SrHfV2O8 (C2/m) by HSE06 → lattice constant a 8.869 Å, lattice constant b 5.718 Å, lattice constant c 7.348 Å, density 4.420 g/cm³, mean distance to the nearest neighbour 1.790 Å, β of the conventional cell 90.30 °
MgIn2 (Cmmm) by r2SCAN → lattice constant a 4.573 Å, lattice constant b 13.86 Å, lattice constant c 4.502 Å, density 5.910 g/cm³, mean distance to the nearest neighbour 3.183 Å
CoO$_{2}$Pt (R$\bar{3}$m, rhombohedral), +2.4% biaxial strain in the (0001) plane by r2SCAN → lattice constant a 2.891 Å, lattice constant c 17.60 Å, density 11.18 g/cm³, mean distance to the nearest neighbour 1.935 Å, shortest distance from Co to its first shell of neighbours 1.915 Å, longest distance from Co to its first shell of neighbours 1.915 Å; vs measured: unstrained CoO2Pt (delafossite, R-3m): a = 2.823, c = 17.808 Å (hexagonal setting, powder XRD)
As$_{3}$BiS$_{6}$ (P2$_{1}$/m, monoclinic) by r2SCAN+D3(BJ) → lattice constant a 11.28 Å, lattice constant b 3.681 Å, lattice constant c 11.50 Å, density 4.596 g/cm³, mean distance to the nearest neighbour 2.408 Å, β of the conventional cell 108.8 °